When phosphorus replacing sulfur (4-fold site) in NaAsS2 (space group Cc, No. 9) (on 1 of 16 sublattice sites) is calculated with DFT (PBEsol), the calculated width of the largest electronic gap close to E_F is 0.708 eV and the calculated occupied-unoccupied gap is 0.000 eV. In experiments on undoped NaAsS2 (P21/c), the band gap is 2.23 eV.